First-principles data

Task: estimate the GGA-PBEsol result for tetragonal SrMnSbF in P4/nmm (-3% uniaxial strain parallel to [001]).
Answer: lattice constant a 4.251 Å, lattice constant c 9.086 Å, density 5.729 g/cm³, mean distance to the nearest neighbour 2.568 Å, shortest distance from Mn to its first shell of neighbours 2.650 Å and longest distance from Mn to its first shell of neighbours 3.006 Å

Task: estimate the SevenNet-l3i5 (machine-learned potential) result for tetragonal Mn3Co3GaPb in P4mm (remark: without LO-TO splitting).
Answer: highest zone-center phonon 276 cm-1

Task: estimate the GGA-PBE result for AgCuHgI4 in P222 (+1.6% biaxial strain in the (100) plane).
Answer: volume 38 Å³/atom

Q: What does MACE-MPA-0 (machine-learned potential) give for wurtzite CdTe in P63mc?
A: The volume is 37 Å³/atom.
Experimentally, CdTe (F-43m) has a volume of 34.01 Å³/atom (diffraction).

Task: estimate the GGA-PBEsol result for tetragonal BaCaTi2O6 in P4/mmm (+4.5% shear deformation between [110] and [001]).
Answer: hole mass (harmonic mean over directions) 1.152 m_e, energy relative to the unstrained cell 7.116 meV/atom and shear stress 4.305 GPa

Q: What does SevenNet-l3i5 (machine-learned potential) give for Ta2NbC3 in C2/m (remark: without LO-TO splitting)?
A: The highest zone-center phonon is 645 cm-1.

Task: estimate the LDA result for orthorhombic lead monotelluride in Cmcm.
Answer: volume 32 Å³/atom
Measurements on PbTe (Fm-3m) find a volume of 33.61 Å³/atom (298 K, diffraction).

Q: What does MACE-MPA-0 (machine-learned potential) give for tetragonal CdCo2O3 in I-4m2 (remark: not the ground state)?
A: The bulk modulus is 120 GPa.

Task: estimate the SevenNet-l3i5 (machine-learned potential) result for α-tellurium(IV) oxide.
Answer: formation energy -1.0 eV/atom
Experimentally, it has a formation enthalpy of -77.69 kcal/mol (298 K).

Task: estimate the SevenNet-0 (machine-learned potential) result for tetragonal Na2MnZnAs2 in P-4m2.
Answer: volume 21 Å³/atom

Task: estimate the vdW-DF2 result for rhombohedral sodium metaniobate in R3c (-0.75% uniaxial strain parallel to [0001]).
Answer: calculated band gap 2.7 eV
In experiments on unstrained NaNbO3 (Pbcm), the band gap is 3.28 eV (approximate).

Q: What does HSE06@PBE give for Ga3AlO6 in R3?
A: The calculated band gap is 4.7 eV.
When Al0.5Ga1.5O3 (alloy, monoclinic beta, C2/m) is measured, the band gap is 5.15 eV (film, XPS energy loss onset).